Calculated properties

- LiEuPSe4 (space group Ama2): revPBE+D3 theoretical band gap 0.1 eV; vs experimental value: band gap = 2.0 eV
- orthorhombic dicalcium germanide, with r2SCAN cell and atomic positions: LC-ωPBE theoretical band gap 4.5 eV
- Bi6Cu3S10I (space group Pnma): r2SCAN+D4 theoretical band gap 0.8 eV
- rhombohedral tetracesium lead hexabromide, at the r2SCAN+rVV10 geometry: G0W0@r2SCAN theoretical band gap 6.2 eV; vs experimental value: optical gap = 3.9 eV (Pb2+ A-band transition energy)
- bismuth selenide iodide (BiSeI) (space group Pnma), at the r2SCAN+rVV10 geometry: HSE06 (remark: it relaxed far from the starting structure) theoretical band gap 2.2 eV; vs experimental value: band gap = 1.32 eV (SbSI type)
- α-CdSO4 (space group Pmn21): PBE0 theoretical band gap 6.0 eV
- rock-salt barium monotelluride (space group Fm-3m), at the r2SCAN+rVV10 geometry: LAK theoretical band gap 2.0 eV
- barium manganese arsenide (BaMn2As2) (space group I4/mmm), with r2SCAN cell and atomic positions: HSE06 theoretical band gap 1.1 eV; vs experimental value: band gap = 0.86 eV (single crystal, infrared transmission)